Computed values

DFT (r2SCAN) predicts that Co2La2Mg (Cmmm) (remark: metallic, and in good metals electrons carry most of the heat) has a bulk over shear modulus of 2.10, a longitudinal sound speed of 3.56 km/s, a transverse sound speed of 1.92 km/s, a mean sound speed of 2.14 km/s, a Debye temperature of 219 K and a minimum lattice thermal conductivity of 0.49 W/(m K).

DFT (r2SCAN) predicts that C2GaGeNb4 (P-6m2) has a shear modulus of 99.0 GPa, a Young's modulus of 254 GPa, a Poisson ratio of 0.28, a density of 7.75 g/cm³, a hydrostatic bulk modulus of 195 GPa and a universal anisotropy index of 0.96.

r²SCAN+rVV10 gives K6OCl4 (R-3c) a distance to the next valence band of 0.00 eV.

DFT (r2SCAN) gives Ga3Mn2 (P-3m1) a site moments (Mn) of 3.38 μB.

DFT (r2SCAN) predicts that Pd2Si2Tm (I4/mmm) has a mean Bader charge (Tm) of 1.72 e, a mean Bader charge (Pd) of -0.85 e and a mean Bader charge (Si) of -0.01 e.

DFT (r2SCAN) gives AuGa3Y2 (Cm) a mean Bader basin volume (Y) of 16.2 Å³, a mean Bader basin volume (Au) of 27.1 Å³ and a mean Bader basin volume (Ga) of 20.9 Å³.

DFT (r2SCAN) predicts that BHf5In3 (P6_3/mcm) has a volume of 20.0 Å³ per atom.

hybrid DFT (HSE06) gives HISSr (P6_3mc) a calculated least direct gap of 4.90 eV, a calculated band gap with spin-orbit coupling of 4.66 eV and a calculated least direct gap with spin-orbit coupling of 4.78 eV.

r²SCAN+rVV10 gives In2PbTe4Th (P2/m) a calculated least direct gap of 0.53 eV and a calculated band gap with spin-orbit coupling of 0.27 eV.

r²SCAN+rVV10 predicts that C18H14N2O2S2 (P21/c) has a mean Bader basin volume (C) of 9.4 Å³, a mean Bader basin volume (H) of 6.1 Å³, a mean Bader basin volume (O) of 14.3 Å³, a mean Bader basin volume (N) of 15.7 Å³ and a mean Bader basin volume (S) of 25.2 Å³.

DFT (r2SCAN) predicts that Ir2ScSi2 (P4/nmm) has an interband ε2 (3 eV) of 15 and an interband ε2 (5 eV) of 8.4.

DFT (r2SCAN) predicts that B6Ir9La2 (P6/mmm) has a unscreened plasma energy of free electrons of 3.93 eV, a least unscreened plasma energy over polarisations of 3.36 eV, a lowest plasmon of 8.11 eV, a sunlight absorbed by an opaque piece of 53 %, a daylight through a 10 nm film of 34 % and a width of hyperbolic range of 0.00 eV.

DFT (r2SCAN) predicts that LaNiAl9 (P63/mmc) has a plasma frequency of 3.85 eV, a rms Fermi velocity of 4.85 ×10⁵ m/s, a resistivity times mean free path of 17.6 ×10⁻¹⁶ Ω m², a lowest plasma frequency of 3.01 eV, a highest plasma frequency of 4.20 eV and a resistivity times mean free path along best axis of 15.5 ×10⁻¹⁶ Ω m².

DFT (r2SCAN) predicts that β-MoGe2 (I4/mmm) has an elastic constant (C11) of 343 GPa, an elastic constant (C12) of 98.9 GPa, an elastic constant (C13) of 83.2 GPa, an elastic constant (C33) of 380 GPa, an elastic constant (C44) of 163 GPa and an elastic constant (C66) of 171 GPa.

DFT (r2SCAN) gives AlH6MgRb (Imma) a volume of 12.1 Å³ per atom.

r²SCAN+rVV10 predicts that AgCl6HRb2 (P2_1/c) has a hole mass (along b) of 1.9 m_e, a hole mass (along a) of 7.3 m_e and a hole mass (normal to the ab plane) of 21 m_e.

DFT (r2SCAN) gives AsCd4Cu7 (Pnnm) a reflectance (450 nm) of 63 %, a reflectance (550 nm) of 65 %, a reflectance (633 nm) of 67 % and a reflectance (650 nm) of 68 %.

DFT (r2SCAN) predicts that BrInO4Sb2 (P4/mmm) has a volume of 15.8 Å³ per atom.

DFT (r2SCAN) predicts that As2CaCoNi (I-4m2) (remark: metallic, and in good metals electrons carry most of the heat) has a bulk over shear modulus of 1.60, a longitudinal sound speed of 5.06 km/s, a transverse sound speed of 2.95 km/s, a mean sound speed of 3.27 km/s, a Debye temperature of 384 K and a minimum lattice thermal conductivity of 0.95 W/(m K).

DFT (r2SCAN) predicts that Ba3Lu4O9 (R3) has a mean electron mass of 0.58 electron masses.

DFT (r2SCAN) predicts that GeRh3Y2 (R-3m) has a mean Bader basin volume (Y) of 14.8 Å³, a mean Bader basin volume (Rh) of 20.1 Å³ and a mean Bader basin volume (Ge) of 16.1 Å³.

r²SCAN+rVV10 shifted to the HSE06 gap gives AgKO2Rb2 (Pnnm) an onset of direct absorption at 1 per μm of 3.58 eV, a calculated onset above band gap of 0.59 eV, an onset of direct absorption at 10 per μm of 4.13 eV, a direct absorption at 589 nm of 0.00 per μm and an efficiency of an ideal solar cell 0.5 μm thick by direct absorption of 0.9 %.

DFT (r2SCAN) predicts that GdGeMn (Pnma) has a volume of 20.4 Å³ per atom. Measurements on GdGeMn (Pnma) find a volume of 20.21 Å³/atom (diffraction).

DFT (r2SCAN) gives Fe3W (P4/mmm) a magnetisation of 1.55 T and a spin polarisation at Fermi level of 20 %.